First-principles data

crystal & space group & system & experiment & theory & remark & result \\
\hline
tetragonal HfO₂ & - & uniaxial strain ε = -1% along [001] & - & PBEsol & - & avg. transverse strain εT 0.114 % \\
Ge2N2O & Cmc21 & - & - & PBEsol & - & θD from the mean sound velocity 496.8 K \\
anatase-type ZrO₂ & - & - & ZrO2 (monoclinic, P21/c): smallest direct gap 5.3 eV (electron energy loss spectroscopy) & HSEsol & - & calculated min. direct gap 5.773 eV \\
B2 CuZr & - & uniaxial strain ε = +0.5% along [110] & - & revPBE & - & electronic DOS in a window of about ±0.2 eV centered on the Fermi energy 1.399 states/eV per atom; Fermi velocity averaged over the Fermi surface 2.935 10⁵ m/s \\
Zn₄SSe₃ & Pm, #6 & - & - & PBEsol & - & unit-cell edge length a 6.455 Å; unit-cell parameter b 3.931 Å; unit cell dimension c 6.807 Å; crystallographic density Dx 5.099 g cm⁻³; average nearest-neighbour interatomic distance 2.382 Å; cell angle beta (conventional cell) 90.02 ° \\
Sr₃HfZr₂O₉ & P4/mmm, #123 & - & - & PET-OMat-S (machine-learned potential) & - & volume per atom 14.4 Å^3/atom \\
GaAlAs2 & P3m1 & - & - & HSE06 & - & calculated min. direct gap 1.619 eV \\
TaNbO₅ & P2/m, #10 & (001)-plane biaxial strain: -2.4% & - & r2SCAN & - & E_strained − E_unstrained 4.923 meV per atom; average in-plane stress (tensile positive) -1.756 GPa \\
LuCu₂InO₄ & P3̄m1, #164 & - & - & PBE+U & - & volume per atom 14.6 Å^3/atom \\
WVP₂Cl₂ & P6̄m2, #187 & - & - & PBEsol & - & calculated VBM–CBM gap 0.00 eV \\
4H-SiC & P63mc & -1% biaxial strain in the (11-20) plane & unstrained SiC (3-layer polytype, F-43m): highest zone-centre phonon 795 cm⁻¹ (Raman) & PBEsol & without LO-TO splitting & highest phonon wavenumber at q = 0 (without LO–TO splitting) 926 cm-1 \\
HfZrBi₂Br₂ & - & two-dimensional crystal & - & LDA & - & calculated VBM–CBM gap 0.00 eV \\
In₂PAs & P3m1, #156 & - & - & r2SCAN & - & θD from the mean sound velocity 273.6 K \\
cubic SrTiO₃ & - & (001)-plane biaxial strain: +0.8% & unstrained SrTiO3 (Pm-3m): band gap 3.2 eV (298 K) & PBE & - & calculated VBM–CBM gap 1.76 eV \\
CdMgSSe & Pmm2, #25 & - & - & PET-MAD-S 1.6 (machine-learned potential) & - & volume per atom 25.7 Å^3/atom \\
SnGeN₂ & Ima2, #46 & (001)-plane biaxial strain: +1% & - & HSE06@PBE & - & calculated VBM–CBM gap 1.17 eV \\